Computed values

## Pb2Pt2S3Se5, 2D sheet
HSE03 results
remark: doubtful
VBM depth below vacuum: 6.20 eV

## Ba3NBi [P63/mmc]
PET-MAD-S 1.6 (machine-learned potential) results
formation energy per atom: -1.04 eV per atom

## alpha-SnSe [Pnma], sheet, 1 layer
HSE06 results
remark: doubtful: the k-points may have missed a band edge, or a crossing of bands
electron affinity (EA): 3.16 eV
expt.: SnSe (orthorhombic (GeS-type, Pnma)): electron affinity 4.03 eV ((100) face, photoemission plus optical absorption)

## (100)-oriented MnP-type PtSi surface, 11.1 Å slab
optB88-vdW results
remark: doubtful: it includes the strain energy of another functional's geometry
surface energy per unit area: 1.66 J m⁻²

## Sn3Ge2SiN8 [Pm], Bi replacing Sn (Bi_Sn) (site 3 of 3), 1 in every 9 substituted
PBE results
remark: doubtful: the moment doesn't fit the electron count, so bands are partly filled on this k-mesh
total spin moment per cell: 0.889 μB
highest spin magnetic moment among all atomic sites: 0.193 μB

## rutile WO2 [P42/mnm], N substituting for O, 25% N
PBE results
N(E) within ~0.4 eV of E_F: 0.438 states/eV per atom

## ordered Mg0.75Zn0.25O [Pm-3m]
PBE0 results
computed VBM–CBM gap: 4.91 eV

## Li3AgF4 [Im-3m]
PBE results
average volume per atom: 10.8 Å³/atom

## TaWMo2 [Fm-3m]
PBE results
elastic constant C44: 100.2 GPa

## HfTiMo2Si4 [Pm]
vdW-DF-cx results
N(E) within ~0.4 eV of E_F: 0.674 states/eV per atom

## HfMoS4 [Cm]
PBE+D3(BJ) results
average volume per atom: 19.0 Å³/atom

## (100)-oriented Sc2InAl2N5 surface [C2/m], 4.4 Å slab
PBEsol results
computed VBM–CBM gap: 0.00 eV

## PbO [Pmn21], 2D sheet, 4 layers thick
rev-vdW-DF2 results
electron affinity (EA): 2.95 eV

## (100)-oriented TaWGe2Si2 surface [C2/m], 16.4 Å slab
PBE results
mean nearest-neighbour distance: 2.658 angstrom
film thickness t from the outermost nuclear positions: 15.11 angstrom
minimum interatomic distance: 2.555 angstrom

## Pd2Au [Cmcm], (001) surface, 7.9 Å film
PBEsol results
mean nearest-neighbour distance: 2.739 angstrom
film thickness t from the outermost nuclear positions: 6.000 angstrom
minimum interatomic distance: 2.721 angstrom

## ordered InSe0.5S0.5 [P-3m1], 2D sheet, 2 layers thick
PBE+D3(BJ) results
VBM depth below vacuum: 5.97 eV

## ordered ZnS0.5Se0.5 [R3m], neutral Zn vacancy defect (Vac_Zn) (next to 3 S and 1 Se), relative to the pure elements, supercell of 28 atoms
MACE-MPA-0 (machine-learned potential) results
formation energy: 2.90 eV

## (11-20)-oriented CdSiN2 surface [R3m], 9.5 Å slab
PBE results
mean nearest-neighbour distance: 1.832 angstrom
film thickness t from the outermost nuclear positions: 9.016 angstrom
minimum interatomic distance: 1.653 angstrom

## Al3BN4 [P-43m]
PBE results
static k value: 10.0

## LaAlO3 [I4/mcm], (100) surface, 8.1 Å film
LDA results
remark: doubtful: it includes the strain energy of another functional's geometry
surface energy per unit area: 1.63 J m⁻²

## SnSi2Ge3 [P3m1], B replacing Si (B_Si) (site 1 of 2), B doping level: 12.5%
PBEsol results
computed E_gap (HOMO-LUMO): 0.000 eV

## antifluorite Rb2S [Fm-3m], (111) surface, 4.5 Å film
r²SCAN results
VBM depth below vacuum: 2.96 eV

## LaHg2 [P6/mmm], Sr replacing La (Sr_La), -3% biaxial strain in the (0001) plane, 1/12 doping
PBE results
substitution energy: -0.03 eV

## Th2SiGeO8 [I-4m2]
r²SCAN+D3(BJ) results
static k value: 13.1

## CaF2-type AuIn2, Pt replacing Au (Pt_Au), 1 in every 8 substituted
PBE results
remark: doubtful
substitution energy: -0.58 eV

## half-Heusler LaPtBi [F-43m], neutral interstitial B (B_i), simulation box of 24 atoms
r²SCAN results
total spin moment per cell: 1.063 μB
highest spin magnetic moment among all atomic sites: 0.324 μB

## InTaO4 [Cmc21]
MACE-MPA-0 (machine-learned potential) results
remark: doubtful: it relaxed to a cell whose proportions differ from the given one's by over 8%
formation energy per atom: -2.41 eV per atom

## TaNbC2 [R-3m], V substituting for Ta, 1 in 7
r²SCAN results
substitution energy: 0.47 eV

## Bh CoPt [P-6m2]
PBEsol results
elastic constant C12: 185.8 GPa
elastic constant C13: 163.8 GPa
elastic constant C33: 424.8 GPa
elastic constant C44: 89.13 GPa
highest spin magnetic moment among all atomic sites: 1.893 μB
Poisson's ratio from the Hill-averaged bulk and shear moduli: 0.314
expt.: CoPt (P4/mmm): ordered moment 1.7 μB (for Co, on a powder)

## SiO2 [Cc]
Vashishta (force field) results
average volume per atom: 14.4 Å³/atom
expt.: volume 14.74 Å³/atom (diffraction)

## NiAs-type MgTe [P63/mmc], (10-10) surface, 11.0 Å film
PET-OMat-S (machine-learned potential) results
surface energy per unit area: 0.38 J m⁻²

## Ti2IrPdSi4 [Pm], neutral Ti vacancy (site 2 of 2), 32-atom cell, from the pure elements
PBEsol results
formation energy: 1.46 eV